formula & symmetry & theory & atomic volume [A^3/atom] & measured \\
\hline
ThRu3B2 & P6/mmm & DFT (r2SCAN) & 13.5 & volume 13.54 Å³/atom (diffraction) \\